Simulation summary

Within HSE06@PBE, HfNF [#2] (+2% biaxial (001) strain at constant perpendicular cell length) is found to have a computed min. direct gap of 4.250 eV. InTe [#194] was studied in PET-OMAD-S+D3(BJ) (machine-learned potential), where its cell volume per atom equals 33 A^3/atom. Experiment gives InTe (Fm-3m) a volume of 29.22 Å³/atom (diffraction). Within DFT (PBEsol), BaCaMg4P4 [#10] is found to have a calculated density of 2.876 g/cm3, an avg. NN distance rNN of 2.677 angstrom, a length of lattice vector a of 7.229 angstrom, a unit-cell parameter b of 4.284 angstrom, a cell length c of 7.429 angstrom and a cell angle beta (conventional cell) of 90.29 degrees. VPt2Si3 [#26] (+2% isotropic strain within the (001) plane) was studied in DFT (LDA), where its cell volume per atom equals 14 A^3/atom. Within HSE06@PBE, CsRbClI [#160] (fixed CsKClI cell) is found to have a computed bandgap of 4.8 eV. Within DFT (PBEsol), Cd3B2Ge3C2 [#187] (under an applied pressure of 6 GPa) is found to have a cell volume per atom of 14 A^3/atom. HfTi2Nb2N5 [#160] (-1% [11-20] uniaxial strain) was studied in DFT (r2SCAN), where its cell volume per atom equals 10 A^3/atom. Within DFT (PBE), TaNbO5 [#25] is found to have a directionally averaged hole effective mass (harmonic mean) of 1.970 m0. Al4SbAs3 [#215] (fixed Ga4SbAs3 cell) was studied in PET-MAD-S 1.6+D3(BJ) (machine-learned potential), where its Hill-averaged shear modulus GH equals 36.94 GPa, its VRH Young's modulus equals 93.46 GPa, its elastic stiffness constant C11 equals 98.89 GPa, its elastic stiffness constant C12 equals 49.96 GPa, its elastic stiffness constant C44 equals 48.70 GPa and its νH equals 0.265. Within r²SCAN+D3(BJ), Ga4TeSe3 [#10] (+3% isotropic strain within the (001) plane) is found to have a length of lattice vector a of 6.822 angstrom, a unit-cell parameter b of 3.959 angstrom, a cell length c of 16.07 angstrom, a calculated density of 4.923 g/cm3, an avg. NN distance rNN of 2.485 angstrom and a min. Te–1NN distance of 2.646 angstrom. Lu4RuAuAg2 [#166] was studied in PET-OMAD-S (machine-learned potential), where its Hill-averaged shear modulus GH equals 33.69 GPa, its VRH Young's modulus equals 90.45 GPa, its elastic stiffness constant C11 equals 144.3 GPa, its elastic stiffness constant C12 equals 75.66 GPa, its elastic stiffness constant C13 equals 68.05 GPa and its elastic stiffness constant C33 equals 149.1 GPa. TiSiGe [#12] (-1.2% isotropic strain within the (001) plane) was studied in PET-OMat-S (machine-learned potential), where its cell volume per atom equals 15 A^3/atom. Within SevenNet-l3i5 (machine-learned potential), KYIrO4 [#107] is found to have a cell volume per atom of 14 A^3/atom. CdHgBe2S4 [#156] (+1.5% [0001] uniaxial strain) was studied in DFT (PBEsol), where its lowest optical phonon frequency at Γ (imaginary shown as negative) equals 25.89 cm^-1. Within DFT (r2SCAN), Hf3ZrTiN5 [Imm2] (-0.75% biaxial strain in the (001) plane) is found to have a density of states within about 0.2 eV of the Fermi energy of 0.318 states/eV per atom, a strain energy per atom of 2.287 meV/atom and a direction-averaged in-plane stress σip (positive for tension) of -4.282 GPa. InGaAl3P5 [#44] (fixed InGaAl3As5 cell) was studied in DFT (PBEsol), where its directionally averaged hole effective mass (harmonic mean) equals 0.249 m0. Within DFT (PBEsol), Ba2TiNbSe6 [#164] is found to have a formation energy from the elements of -1.4 eV/atom. Within DFT (PBEsol), In2B3P5 [#44] is found to have a density of states within about 0.2 eV of the Fermi energy of 0.038 states/eV per atom. MgNb2O6 [#14] was studied in DFT (PBEsol), where its electron band mass equals 2.66 m0. SiC [#156] (+2.25% [0001]/[1-100] shear strain) was studied in DFT (PBEsol) (remark: without LO-TO splitting), where its highest Γ-point phonon frequency equals 920 cm^-1. Measurements on unstrained SiC (3C (zinc blende), F-43m) find a highest zone-centre phonon of 797.5 cm⁻¹ (292 K, FTIR reflectance). Within DFT (PBE), ZnHgS2 [#123] is found to have a formation energy from the elements of -0.2 eV/atom. Within DFT (PBEsol), Mn2NiSn [#40] (remark: doubtful: it includes the strain energy of another functional's geometry) is found to have a formation energy from the elements of 0.0 eV/atom. Within MACE-MPA-0 (machine-learned potential), double perovskite LiSr2ReO6 [#225] is found to have a longitudinal sound velocity vl (polycrystalline) of 5.046 km s⁻¹, a vt (polycrystal) of 2.786 km s⁻¹ and a Debye temperature from elastic constants of 398.3 K. δ-WN [#187] was studied in CHGNet 0.3.0 (machine-learned potential), where its Hill-averaged shear modulus GH equals 72.18 GPa, its VRH Young's modulus equals 202.2 GPa, its elastic stiffness constant C11 equals 408.7 GPa, its elastic stiffness constant C12 equals 265.2 GPa, its elastic stiffness constant C13 equals 310.2 GPa and its elastic stiffness constant C33 equals 521.3 GPa. When WN (phase not stated) is measured, the Young's modulus is 390 GPa (single crystal).